Computed values

Crystal & Symmetry & System & Theory & Result & expt. \\
\hline
TiGeSi2O8 & Immm & -2% biaxial strain in the (100) plane & rSCAN & mean atomic volume 8.6 Å³/atom & - \\
tetragonal LiMg$_6$GaO$_8$ & P4/mmm & - & MS2 & m$_h$* (harmonic average over directions) 1.413 m_0 & - \\
Cd2Mn3O8 & C2/m & -3% biaxial strain in the (010) plane & PET-OMat-S (machine-learned potential) & mean atomic volume 11.4 Å³/atom & unstrained Cd2Mn3O8 (C2/m): volume = 11.22 Å³/atom (diffraction) \\
monoclinic As$_2$P$_5$I$_3$ & Cm & at 6 GPa & PBE+D3(BJ) & a-axis length 13.29 Å; b lattice parameter 3.406 Å; unit cell dimension c 10.13 Å; density 5.394 g/cm^3; mean nearest-neighbour distance 2.466 Å; minimum first-shell coordination distance d$_{min}$ of P 2.195 Å & - \\
Al2SeS & P-3m1 & on the lattice of Ga2SeS & HSE06+D3(BJ)-ATM & theoretical E$_g$ (direct) 3.050 eV & - \\
YAl2 & Fd-3m & +1.5% biaxial strain in the (001) plane & PBE & theoretical energy band gap 0.00 eV & unstrained YAl2 (Fd-3m): band gap = 0 eV (a metal, no gap) \\
B1 HfN & - & - & r2SCAN & theoretical energy band gap 0.00 eV & band gap = 0 eV (a metal, no gap) \\
monoclinic K$_2$FeTe$_2$O$_6$ & C2/m & - & PBE+U & total magnetic moment per atom 0.00 μ_B/atom & - \\
TaNiAl2 & I4/mmm & at 4.5 GPa & PBEsol & (V − V$_0$)/V$_0$ -2.687 % & - \\
W2Ge3C5 & I-4m2 & - & PBEsol & theoretical energy band gap 0.00 eV & - \\
Ca3InMnO6 & C2/c & - & PBE+U & a-axis length 8.956 Å; b lattice parameter 9.381 Å; unit cell dimension c 6.715 Å; interaxial angle β in the conventional cell 90.80 degrees & - \\
LiMnPO4 & P-42c & - & revPBE & ΔE$_f$ -1.99 eV/atom & - \\